DFT results

## L12 NbZn3
PET-OMat-S (machine-learned potential) results
bulk modulus B: 124 GPa

## NaLaZr2O6 (P4/mmm), pressurized to 2 GPa
r²SCAN results
calculated band-gap energy: 3.70 eV

## NaFeF3 (Cmcm), spins antiparallel between neighbouring (010) planes
PW91 results
maximum local spin moment: 3.680 μ_B
experimental value: NaFeF3 (Pnma): ordered moment = 4.242 μB (for Fe, powder neutron diffraction)

## CaZnO2 (I41/amd)
optB88-vdW results
lowest q = 0 optical phonon frequency ν_opt (minus sign if imaginary): -142.1 cm^-1

## CdHgSe2 (P-4m2), -4.5% biaxial strain in (001), no Poisson relaxation
GGA-PBE results
remark: without LO-TO splitting
ω_max(Γ): 195 cm^-1

## Mn2AuZn (P4/mmm)
GGA-PBE results
D(E) averaged from about 0.4 eV below to about 0.4 eV above EF: 0.677 states/eV per atom
maximum local spin moment: 3.614 μ_B

## ZrTiNbN3 (Imm2), -1.6% (001) biaxial strain
GGA-PBEsol results
maximum distance from Ti to its first-shell neighbors: 2.171 Å
strain component in the direction normal to (001): 1.282 %

## W2S3Se (P3m1), -1.2% (0001) biaxial strain
PBE+D3(BJ) results
ΔE vs. the undeformed cell: 4.799 meV atom⁻¹
mean in-plane stress (negative in compression): -3.548 GPa